First-principles data

PbGeTe2 (R3m) was studied in LDA, where its theoretical density equals 7.803 g/cm³, its mean nearest-neighbor separation equals 2.986 Å, its lattice constant a equals 4.294 Å, its cell length c equals 21.39 Å and its average nearest-neighbor distance at the 6-coordinate Pb site equals 3.168 Å.

Within r²SCAN, SnCu4Mg (F-43m) (uniaxial strain ∥ [110]: +1%) is found to have a theoretical density of 7.678 g/cm³, a mean nearest-neighbor separation of 2.603 Å, a shortest Sn–X distance (X in the first shell) of 2.888 Å, a maximum first-shell Sn–neighbour separation r_max of 3.040 Å and an average transverse strain of -0.235 %.

Within GGA-PBEsol, MgAg5P (P4/mmm) is found to have a theoretical density of 8.124 g/cm³, a mean nearest-neighbor separation of 2.655 Å, a lattice constant a of 4.217 Å, a cell length c of 6.835 Å and an average Ag-site bond length (first coordination sphere) of 2.773 Å.

Within GGA-PBE, NiAg3 (Pm-3m) is found to have a theoretical density of 9.903 g/cm³, a mean nearest-neighbor separation of 2.830 Å, a lattice constant a of 4.002 Å and an average nearest-neighbor distance at the 12-coordinate Ag site of 2.830 Å.

Measurements on CdCO3 (R-3c) find a density of 5.0265 g/cm³ (calcite type (otavite), 299 K, X-ray diffraction) and a = 4.96, c = 16.33 Å (G0_1 type). Within r²SCAN, calcite-type cadmium carbonate is found to have a theoretical density of 4.944 g/cm³, a mean nearest-neighbor separation of 1.494 Å, a lattice constant a of 4.964 Å, a cell length c of 16.29 Å and an average nearest-neighbor distance at the 6-coordinate Cd site of 2.305 Å.

When BPO4 (high-cristobalite type, I-4) is measured, the density is 2.802 g/cm³ (X-ray density). Within PBE+D3(BJ), boron phosphate (I222) is found to have a theoretical density of 2.504 g/cm³, a mean nearest-neighbor separation of 1.518 Å, a lattice constant a of 4.226 Å, a lattice constant b of 4.532 Å, a cell length c of 7.323 Å and an average nearest-neighbor distance at the 2-coordinate O site of 1.539 Å.

Measurements on C (phase not stated) find a density of 3.5 g/cm³ (293 K, higher of two allotrope values). Within r²SCAN, BC8 carbon is found to have a theoretical density of 3.567 g/cm³, a mean nearest-neighbor separation of 1.450 Å, a lattice constant a of 4.473 Å and an average nearest-neighbor distance at the 4-coordinate C site of 1.585 Å.

Within GGA-PBE, TiSi2O6 (C2) is found to have a theoretical density of 2.400 g/cm³, a mean nearest-neighbor separation of 1.653 Å, a lattice constant a of 9.480 Å, a lattice constant b of 5.059 Å, a cell length c of 5.774 Å and a β (conventional cell) of 91.17 degrees.

Within r²SCAN, RbZn2BO3H2 (R32) is found to have a theoretical density of 3.631 g/cm³, a mean nearest-neighbor separation of 1.634 Å, a lattice constant a of 4.944 Å, a cell length c of 17.95 Å and an average H-site bond length (first coordination sphere) of 1.569 Å.

boron antimonide (P63/mmc) was studied in r²SCAN+rVV10, where its theoretical density equals 4.697 g/cm³, its mean nearest-neighbor separation equals 2.148 Å, its lattice constant a equals 3.720 Å and its average nearest-neighbor distance at the 3-coordinate Sb site equals 2.148 Å.

In experiments on ZnSe (P63mc), the density is 5.266 g/cm³ (wurtzite) and a = 4.003, c = 6.54 Å (single crystal). Within GGA-PBEsol, 2H-zinc selenide is found to have a theoretical density of 5.358 g/cm³, a mean nearest-neighbor separation of 2.439 Å, a lattice constant a of 3.977 Å, a cell length c of 6.533 Å and an average nearest-neighbor distance at the 4-coordinate Zn site of 2.440 Å.

YScInN3 (Imm2) was studied in r²SCAN, where its theoretical density equals 6.204 g/cm³ and its mean nearest-neighbor separation equals 2.303 Å.

In experiments on GaMn3 (tetragonal, I4/mmm), the density is 7184 kg/m³ (300 K, from X-ray cell). Within GGA-PBEsol, GaMn3 (Pm-3n) is found to have a theoretical density of 8.783 g/cm³, a mean nearest-neighbor separation of 2.296 Å, a lattice constant a of 4.460 Å and an average nearest-neighbor distance at the 14-coordinate Mn site of 2.591 Å.

CrWN2 (P3m1) was studied in GGA-PBE (remark: doubtful), where its theoretical density equals 11.78 g/cm³, its mean nearest-neighbor separation equals 2.092 Å, its lattice constant a equals 2.800 Å, its cell length c equals 10.95 Å and its average nearest-neighbor distance at the 6-coordinate Cr site equals 2.069 Å.

Within rVV10, GeSn2C2 (R3m) is found to have a theoretical density of 5.979 g/cm³, a mean nearest-neighbor separation of 2.077 Å, a lattice constant a of 3.708 Å, a cell length c of 46.75 Å and an average Sn-site bond length (first coordination sphere) of 2.278 Å.

SiGe2C (P3m1) was studied in r²SCAN+rVV10, where its theoretical density equals 4.732 g/cm³, its mean nearest-neighbor separation equals 2.047 Å, its lattice constant a equals 3.086 Å, its cell length c equals 7.885 Å and its average Si-site bond length (first coordination sphere) equals 1.843 Å.

Within r²SCAN, Pb3ZrSn2O9 (P4/mmm) is found to have a theoretical density of 8.730 g/cm³, a mean nearest-neighbor separation of 2.212 Å, a lattice constant a of 4.118 Å, a cell length c of 12.28 Å and an average nearest-neighbor distance at the 6-coordinate Sn site of 2.048 Å.

Within GGA-PBEsol, MoAl2 (I4/mmm) is found to have a theoretical density of 5.496 g/cm³, a mean nearest-neighbor separation of 2.671 Å, a lattice constant a of 3.217 Å, a cell length c of 8.753 Å and an average nearest-neighbor distance at the 14-coordinate Mo site of 2.871 Å.

Ni2TmSi2 (I4/mmm) was studied in GGA-PBE, where its theoretical density equals 7.584 g/cm³, its mean nearest-neighbor separation equals 2.452 Å, its lattice constant a equals 3.952 Å, its cell length c equals 9.604 Å and its average nearest-neighbor distance at the 4-coordinate Ni site equals 2.303 Å.

InGa2BN4 (P3m1) was studied in rev-vdW-DF2, where its theoretical density equals 6.337 g/cm³, its mean nearest-neighbor separation equals 1.820 Å, its lattice constant a equals 3.099 Å, its cell length c equals 10.11 Å and its average nearest-neighbor distance at the 3-coordinate In site equals 2.075 Å.

Within rev-vdW-DF2, Pb8SSe7 (Amm2) is found to have a theoretical density of 8.005 g/cm³, a mean nearest-neighbor separation of 3.026 Å, a lattice constant a of 12.29 Å, a lattice constant b of 8.695 Å, a cell length c of 8.705 Å and an average nearest-neighbor distance at the 3-coordinate Pb site of 3.045 Å.

Measurements on CuI (F-43m) find a density of 5.63 g/cm³ (marshite) and a = 6.043 Å (sphalerite, 298 K). zinc-blende copper(I) iodide (relaxed from the Pc structure) was studied in PBE+D3(BJ), where its theoretical density equals 5.942 g/cm³, its mean nearest-neighbor separation equals 2.585 Å, its lattice constant a equals 5.971 Å and its shortest Cu–X distance (X any atom) equals 2.585 Å.

Within LDA, VBC (P-6m2) is found to have a theoretical density of 5.587 g/cm³, a mean nearest-neighbor separation of 1.828 Å, a lattice constant a of 2.751 Å, a cell length c of 3.345 Å and an average nearest-neighbor distance at the 12-coordinate V site of 2.306 Å.

Within rVV10, SbVS4 (P-6m2) is found to have a theoretical density of 3.990 g/cm³, a mean nearest-neighbor separation of 2.555 Å, a lattice constant a of 3.433 Å, a cell length c of 12.27 Å and an average nearest-neighbor distance at the 6-coordinate V site of 2.452 Å.

Within GGA-PBEsol, Pb5STe4 (C2/m) is found to have a theoretical density of 8.284 g/cm³, a mean nearest-neighbor separation of 3.139 Å, a lattice constant a of 7.751 Å, a lattice constant b of 4.474 Å, a cell length c of 18.45 Å and a β (conventional cell) of 98.39 degrees.

Within GGA-PBEsol, ZnMgAsF (P-6m2) is found to have a theoretical density of 4.099 g/cm³, a mean nearest-neighbor separation of 2.342 Å, a lattice constant a of 4.057 Å, a cell length c of 5.218 Å and an average nearest-neighbor distance at the 5-coordinate As site of 2.449 Å.

Pb3Si (R3m) was studied in r²SCAN, where its theoretical density equals 7.548 g/cm³, its mean nearest-neighbor separation equals 2.767 Å, its lattice constant a equals 4.606 Å, its cell length c equals 23.33 Å and its average nearest-neighbor distance at the 4-coordinate Pb site equals 2.896 Å.

Pb2SeTe (P21/m) was studied in r²SCAN+rVV10, where its theoretical density equals 8.161 g/cm³, its mean nearest-neighbor separation equals 3.113 Å, its lattice constant a equals 8.931 Å, its lattice constant b equals 4.471 Å, its cell length c equals 13.41 Å and its β (conventional cell) equals 109.3 degrees.

Hg2SSe (P3m1) was studied in GGA-PBE, where its theoretical density equals 7.348 g/cm³, its mean nearest-neighbor separation equals 2.632 Å, its lattice constant a equals 4.338 Å, its cell length c equals 7.103 Å and its average nearest-neighbor distance at the 4-coordinate Hg site equals 2.660 Å.

Within GGA-PBE, InAlPSb (Pmm2) is found to have a theoretical density of 4.373 g/cm³, a mean nearest-neighbor separation of 2.550 Å, a lattice constant a of 4.245 Å, a lattice constant b of 4.321 Å, a cell length c of 6.097 Å and an average nearest-neighbor distance at the 4-coordinate P site of 2.539 Å.

As measured, PtS2 (hexagonal, P-3m1) has a density of 7.66 g/cm³ (powder). Within PBE+D3(BJ), PtS2 (P63mc) is found to have a theoretical density of 7.748 g/cm³, a mean nearest-neighbor separation of 2.388 Å, a lattice constant a of 3.553 Å, a cell length c of 10.16 Å and an average nearest-neighbor distance at the 6-coordinate Pt site of 2.389 Å.

ZnHgCdSe3 (P3m1) was studied in GGA-PBE, where its theoretical density equals 6.080 g/cm³, its mean nearest-neighbor separation equals 2.592 Å, its lattice constant a equals 4.283 Å, its cell length c equals 10.58 Å and its average nearest-neighbor distance at the 4-coordinate Se site equals 2.633 Å.